DFT results

Within DFT-PBEsol, α-Sn (biaxially strained by +1.2% in the (001) plane) is found to have a calculated band gap of 0.00 eV. In the lab, unstrained Sn (Fd-3m) shows a band gap of 0 eV (at an unstated temperature).
HgAlTlSnBr4 (Cm) was studied in r²SCAN+D3(BJ), where its volume equals 31.3 Å³ per atom.
Within rev-vdW-DF2, Ti4RhPd (P4/mmm) is found to have a volume of 15.6 Å³ per atom.
Within PET-OMat-S (machine-learned potential), half-Heusler TiIrAs (F-43m) is found to have a volume of 17.6 Å³ per atom.
Within DFT-HSE06, Mo1 Ta7 (Cmmm) is found to have a formation enthalpy of -0.06 eV atom⁻¹.
Within r²SCAN+SOC, Au2 Cu3 Sn1 (C2/m) (biaxially strained by -3% in the (010) plane) is found to have a N(E) within ~0.2 eV of E<sub>F</sub> of 0.303 states/eV per atom, a strain energy per atom of 4.712 meV per atom and a mean in-plane normal stress in the tension-positive convention of -1.777 GPa.
Al4 Hf1 V2 (I4/mmm) was studied in PBEsol+DMFT, where its long-time d-shell moment in the paramagnet (maximum over sites) equals 0.299 Bohr magnetons, its largest equal-time local magnetic moment of any d shell equals 1.932 Bohr magnetons and its quasiparticle mass enhancement equals 1.248.
Within DFT-HSE06, cubic perovskite CsVF<sub>3</sub> is found to have a θ<sub>D</sub> from elastic constants of 365.1 K.
Within DFT-PBEsol, Al2 As2 Cs2 S1 (C2/m) (remark: without LO-TO splitting) is found to have a highest Γ-point phonon frequency of 402 cm⁻¹.
Within rVV10, zinc-blende CdS (F-43m) (-0.5% uniaxial strain along [001]) is found to have a strain energy per atom of 0.062 meV per atom and a stress along the uniaxial loading direction (positive for tension) of -0.113 GPa.
InO (I4/mmm) (at 2 GPa) was studied in DFT-PBEsol, where its calculated band gap equals 0.74 eV.
As2 Ga4 In1 P3 (R3m) (1.5 GPa) was studied in SevenNet-0 (machine-learned potential), where its min. optical phonon freq. at Γ (imag. as negative) equals 39.50 cm⁻¹.
Within DFT-HSE06, cubic HfO<sub>2</sub> (Fm-3m) (remark: without LO-TO splitting) is found to have a highest Γ-point phonon frequency of 594 cm⁻¹. Experimentally, HfO2 (monoclinic, P21/c) has a highest zone-centre phonon of 774 cm⁻¹ (highest Raman-active mode, Raman spectroscopy).
Mg2 Pd3 Sc1 (P4/mmm) (uniaxial strain ε = +1.5% along [110]) was studied in DFT-PBEsol, where its volume equals 16.3 Å³ per atom.
Within WC, Hg1 Te4 Zn3 (Pmm2) is found to have a calculated band gap of 0.44 eV.
Within PET-OMAD-S (machine-learned potential), Mg2SnSiN4 (I-4) (remark: without LO-TO splitting) is found to have a highest Γ-point phonon frequency of 754 cm⁻¹.
LaScCu2O2Te2 (P4mm) was studied in DFT-HSE06, where its calculated band gap equals 1.08 eV.
Within DFT-r2SCAN, Cl6 K1 Rb2 Tl1 (R-3) is found to have a mass density of 3.174 g cm⁻³, an average nearest-neighbor distance ⟨d<sub>NN</sub>⟩ of 2.791 Å, an a-axis lattice constant of 7.938 Å, a unit-cell parameter c of 18.03 Å and an average K-site bond length (6 nearest neighbors) of 3.048 Å.
La1 Li1 Te2 (R-3m) was studied in DFT-PBEsol, where its formation enthalpy equals -1.34 eV atom⁻¹.
Within DFT-PBEsol, As4 Ge2 K3 Rb1 (Cm) (uniaxial strain ε = -2% along [100]) is found to have a volume of 30.6 Å³ per atom.
Within PET-OMat-S (machine-learned potential), Au1 In1 Ni2 (P4/mmm) is found to have a formation enthalpy of -0.11 eV atom⁻¹.
CuGa3Bi2Se2 (P-4m2) was studied in DFT-PBEsol, where its min. optical phonon freq. at Γ (imag. as negative) equals 24.34 cm⁻¹.
Within optB86b-vdW, CrB-type YCo is found to have a magnetic moment per atom of 0.28 μ_B/atom. When YCo (amorphous) is measured, the saturation moment per atom is 0.3 μB (film, 4.2 K).
Al1 In1 N4 Sc2 (P4mm) was studied in mBJ, where its electron effective mass equals 0.41 m_0.
Within MACE-MPA-0 (machine-learned potential), Co1 Ru3 Sn8 (P422) is found to have a min. optical phonon freq. at Γ (imag. as negative) of 66.59 cm⁻¹.
Ba1 Pb3 Pt1 (I4mm) was studied in DFT-PBEsol, where its G<sub>H</sub> equals 16.11 GPa, its Young's modulus E in the Hill approximation equals 44.20 GPa, its elastic stiffness constant C<sub>11</sub> equals 78.84 GPa, its elastic stiffness constant C<sub>12</sub> equals 45.37 GPa, its elastic stiffness constant C<sub>13</sub> equals 47.39 GPa and its elastic stiffness constant C<sub>33</sub> equals 78.77 GPa.
wurtzite ZnTe (uniaxial strain ε = +4.5% along [0001]) was studied in DD-RSH-CAM, where its calculated band gap equals 2.09 eV. Experimentally, ZnTe (P63mc) has a band gap of 2.3 eV (nanostructure, micro-photoluminescence of single nanowires at room temperature).
Br2 Cl1 K3 (Cmcm) was studied in DFT-PBEsol, where its formation enthalpy equals -1.87 eV atom⁻¹.
Bi2 O2 S1 (P-3m1) (biaxially strained by -1% in the (0001) plane) was studied in DFT-HSE06, where its calculated direct gap E<sub>g</sub>,dir equals 2.907 eV, its strain energy per atom equals 1.959 meV per atom and its mean in-plane normal stress in the tension-positive convention equals -1.595 GPa.
Within DFT (LDA), CdSc2ZrO (P4/mmm) (on the lattice of MgSc2ZrO) is found to have a N(E) within ~0.2 eV of E<sub>F</sub> of 0.515 states/eV per atom.
Within r²SCAN+D3(BJ), Cu1 S3 Sn1 (R-3) is found to have a min. optical phonon freq. at Γ (imag. as negative) of 66.18 cm⁻¹.
La1 O1 P1 Zn1 (R-3m) was studied in MACE-MPA-0 (machine-learned potential) (remark: without LO-TO splitting), where its highest Γ-point phonon frequency equals 394 cm⁻¹.